First-principles data

Calculations on Ag2PdSn (Pm) with MACE-MPA-0 (machine-learned potential) yield a bulk modulus of 78 GPa. In experiments on unstrained ScN (Fm-3m), the volume is 11.46 Å³/atom (diffraction). Calculations on rock-salt ScN (Fm-3m) (+1% uniaxial strain along [001]) with WC yield a volume of 11 Å³/atom. With GGA-PBEsol, we obtain for CoAg3Cu2Sn6 (P-3m1) a volume of 20 Å³/atom. Calculations on Ta3N5 (Imm2) (+1.5% biaxial strain in the (001) plane) with r²SCAN yield a longest distance from N to its first shell of neighbours of 2.362 Å and a strain normal to the (001) plane of -0.630 %.